* B2PSb (P3m1, No. 156): PET-OMAD-S (machine-learned potential) V/N 14.5 A^3/atom
* O5PbRb6 (I4mm, No. 107): MACE-MPA-0 (machine-learned potential) elastic stiffness constant C44 13.84 GPa, Poisson's ratio (Hill) 0.282, polycrystalline longitudinal sound velocity 3.313 km/s, isotropic aggregate V_S 1.826 km/s, θ_D^el 214.7 K
* In3GaSe3S (P3m1), -0.75% biaxial strain in the (0001) plane: PBE+D3(BJ) m_e* 0.10 mₑ
* Cu2GeSe4Zn (I-4, No. 82), ε_biax = -4.5% in the (100) plane: DFT (LDA) lattice parameter c 10.45 angstrom, calculated density 6.054 g/cm³, mean nearest-neighbour (NN) spacing 2.334 angstrom, distance from germanium to the closest atom in its first coordination shell 2.378 angstrom, longest Ge–neighbour distance in the first coordination sphere 2.378 angstrom, (100) out-of-plane strain 5.556 %; vs measured: unstrained Cu2GeSe4Zn (I-4): a = 5.609, c = 11.043 Å (295 K, neutron powder Rietveld refinement); unstrained Cu2GeSe4Zn (tetragonal): density 5.5 g/cm³
* In3GaN3As (Pm): DFT-PBEsol average DOS within approximately ±0.2 eV of the Fermi level 0.118 states/eV per atom
* AsI3 (R-3), +2% uniaxial strain along [1-100]: PET-MAD-S 1.6+D3(BJ) (machine-learned potential) energy relative to the unstrained structure 0.937 meV/atom, σ (uniaxial, tension positive) 0.371 GPa
* 4H-GaN (P6_3mc, No. 186), P63mc before relaxation: PBEsol+D3(BJ) calculated minimum direct band gap 1.296 eV; vs measured: GaN (2H, P63mc): band gap 3.39 eV (direct)
* rutile O2Sn (P4_2/mnm, No. 136): AM05 V/N 12.6 A^3/atom; vs measured: volume 11.92 Å³/atom (diffraction)
* CN2V3 (C2/m, No. 12): GFN1-xTB (tight binding) K_0 189 GPa
* Bi3LiNa2S6 (P2/m, No. 10): DFT-PBE E_form -0.66 eV atom⁻¹
* Ca2TiMoO6 (P4/mmm), on the lattice of Ca2TiMnO6: WC electronic density of states at the Fermi level N(E_F) 0.238 states/eV per atom
* ordered WS1.5Se0.5, sheet, both in-plane lattice constants changed by +0.75%: DFT-PBEsol (remark: doubtful) VBM depth below vacuum 5.41 eV
* Ca3GeS (Imma): DFT (r2SCAN) calculated minimum direct band gap 0.912 eV
* Cs2PtI6 (Fm-3m), +1.6% biaxial strain in the (111) plane: DFT (r2SCAN) (remark: doubtful) harmonic mean of the directional hole effective masses 1.018 mₑ
* HfW2GeO8 (P4/mmm): SevenNet-l3i5 (machine-learned potential) (remark: without LO-TO splitting) ω_max(Γ) 651 cm^-1
* K3TaNb2O9 (P4mm): DFT-PBE V/N 13.3 A^3/atom
* HfW (P4/mmm, No. 123): AM05 V/N 18.2 A^3/atom
* W2SSeTe2 (P3m1), +3% biaxial strain in the (0001) plane: r2SCAN+D3(BJ) (remark: without LO-TO splitting) ω_max(Γ) 381 cm^-1
* CrNbCN (R3m): DFT-PBEsol (remark: doubtful) average DOS within approximately ±0.2 eV of the Fermi level 0.251 states/eV per atom, electron spin polarization in an energy window around E_F -49.27 %
* CuF2 (Pbca, No. 61), [100] axis strained uniaxially by -0.5%: HSEsol calculated bandgap 4.75 eV
* Ba3O9TaTi2 (P4/mmm, No. 123), [110] axis strained uniaxially by -1%: DFT-PBE (remark: doubtful) magnetization M 0.04 μB/atom
* hexagonal Co2Ge: DFT-PBEsol a-axis length 3.948 angstrom, lattice parameter c 4.930 angstrom, calculated density 9.506 g/cm³, mean nearest-neighbour (NN) spacing 2.341 angstrom; vs measured: a = 3.914, c = 5.004 Å (X-ray diffraction), density 8.91 g/cm³ (hexagonal)
* Pt3Rb2S4 (Fmmm, No. 69): DFT-PBEsol a-axis length 6.379 angstrom, cell length b 10.84 angstrom, lattice parameter c 12.85 angstrom, calculated density 6.609 g/cm³, mean nearest-neighbour (NN) spacing 2.604 angstrom; vs measured: a = 6.39, b = 10.84, c = 13.3 Å (diffraction, on the paper's own axes)
* HfZr3O8 (P-4m2), -0.8% uniaxial strain along [001]: HSE06@PBE calculated bandgap 6.10 eV
* Ag3Al4La2Pd3 (Amm2, No. 38), ε_biax = -2.4% in the (100) plane: PET-MAD-S 1.6 (machine-learned potential) energy relative to the unstrained structure 11.43 meV/atom, average of the two in-plane principal stresses (tension taken as positive) -4.105 GPa
* ordered Zr1.5Ti1.5InC (P-4m2, No. 115): LAK average DOS within approximately ±0.2 eV of the Fermi level 0.577 states/eV per atom
* rutile HfO2: GW (G₀W₀@PBE) calculated minimum direct band gap 5.656 eV; vs measured: HfO2 (phase not stated): smallest direct gap 5.9 eV
* TaTi2IrO8 (Pmmm): SCAN average DOS within approximately ±0.4 eV of the Fermi level 0.235 states/eV per atom
* FeNiO2 (P2/m, No. 10): DFT (LDA) (remark: doubtful: it includes the strain energy of another functional's geometry) E_form -0.98 eV atom⁻¹
* ordered Ba0.5Sr0.5TiO3 (Pm, No. 6), ε_biax = +1.2% in the (001) plane: rigid-ion Morse (force field) (remark: doubtful) energy relative to the unstrained structure 2.519 meV/atom, average of the two in-plane principal stresses (tension taken as positive) 2.637 GPa
* HgPbS2 (P3m1, No. 156): PET-OMat-S (machine-learned potential) (remark: without LO-TO splitting) ω_max(Γ) 242 cm^-1
* Cr2P3Sm3 (Cmcm, No. 63): DFT-PBE V/N 19.5 A^3/atom